First-principles data

PBE gives GeSi2O6 in C2 (-3% uniaxial strain along [100], other dimensions held) an electron effective mass of 0.54 electron masses. PBE+D3(BJ) gives ordered Cd0.25Zn0.75S in Cm (at 12 GPa) an electron effective mass of 0.19 electron masses. PBE gives ZnMgSiO4 in C2/m (-3% uniaxial strain along [010]) an electron effective mass of 0.37 electron masses. GLLB-SC gives ordered Sn0.5Ge0.5Se0.25Te0.75 in Cm (remark: doubtful) an electron effective mass of 0.21 electron masses. PBEsol predicts that InScO3 in P63/mmc (+0.75% biaxial strain in the (0001) plane) has an electron effective mass of 0.29 electron masses. LDA predicts that ordered PbS0.5Se0.5 in P3m1 has an electron effective mass of 0.23 electron masses. PBEsol gives Hf2BiKO6 in Amm2 an electron effective mass of 1.07 electron masses. PBEsol predicts that ordered Ba0.5Sr0.5ZrO3 in Fm-3m has an electron effective mass of 0.48 electron masses. LDA gives CoKO2 in Cmme (+2% biaxial strain in the (001) plane) an electron effective mass of 3.05 electron masses. WC predicts that ordered Mg0.125Zn0.875O in Pm has an electron effective mass of 0.17 electron masses. r2SCAN predicts that Hg5CdS6 in P1 has an electron effective mass of 0.46 electron masses. PBEsol predicts that ordered Sn0.5Ge0.5ScSbS4 in C222 (remark: doubtful: the gap is so narrow that the bands may be inverted) has an electron effective mass of 0.20 electron masses. PBE gives cubic antiperovskite Ca3NBi (remark: doubtful: the gap is so narrow that the bands may be inverted) an electron effective mass of 0.11 electron masses. GLLB-SC predicts that SnTiSr2O6 in I4/m has an electron effective mass of 0.68 electron masses. LDA gives ZrTi3N4Cl4 in Cmm2 an electron effective mass of 0.39 electron masses. PBE gives TaK3Sb2O9 in P-3m1 (remark: doubtful: the gap is so narrow that the bands may be inverted) an electron effective mass of 0.17 electron masses. PBE gives Pb3ZrSn2O9 in Cmm2 an electron effective mass of 0.50 electron masses. r2SCAN predicts that ordered Ge0.5Si0.5O2 in I-4 (-2.4% biaxial strain in the (110) plane) has an electron effective mass of 0.53 electron masses. PBE gives AlInO3 in P6_3/mmc (+0.75% biaxial strain in the (0001) plane) an electron effective mass of 0.27 electron masses. PBE predicts that orthorhombic MgGeN2 in Pna21 (+3% uniaxial strain along [010], other dimensions held) has an electron effective mass of 0.23 electron masses. r2SCAN gives elpasolite Cs2NaYF6 in Fm-3m an electron effective mass of 0.46 electron masses. rev-vdW-DF2 predicts that beta-P4S5 (+5.4% shear strain between [100] and [010]) has an electron effective mass of 0.81 electron masses. r2SCAN gives Sn2HfSiO8 in Pmmm (-2% biaxial strain in the (001) plane) an electron effective mass of 0.35 electron masses. LDA gives Sn4S3Se5 in Cm (+2% biaxial strain in the (100) plane, other dimensions held) (remark: doubtful) an electron effective mass of 0.27 electron masses. optB88-vdW predicts that HfZrSiO6 in P2 (at 1.5 GPa) has an electron effective mass of 0.60 electron masses. rev-vdW-DF2 gives Bi2O2Se in R3m an electron effective mass of 0.33 electron masses. In the lab, Bi2O2Se (body-centred tetragonal, I4/mmm) shows an electron mass of 0.14 m_e (single crystal, in the basal plane, 10 K, ARPES). r2SCAN gives ZrAlLuO5 in Amm2 (at 6 GPa) an electron effective mass of 0.69 electron masses. PBE+D4 gives InAlHgO2Se2 in C2 an electron effective mass of 0.24 electron masses. PBEsol predicts that alpha-PbO2-type GeO2 in Pbcn has an electron effective mass of 0.22 electron masses. LDA predicts that Sr3Si2P4 in C2/c has an electron effective mass of 0.40 electron masses. AM05 predicts that AlAgS2 in P3m1 (+2% uniaxial strain along [1-100]) has an electron effective mass of 0.37 electron masses. r2SCAN predicts that tetragonal HfO2 has an electron effective mass of 0.81 electron masses.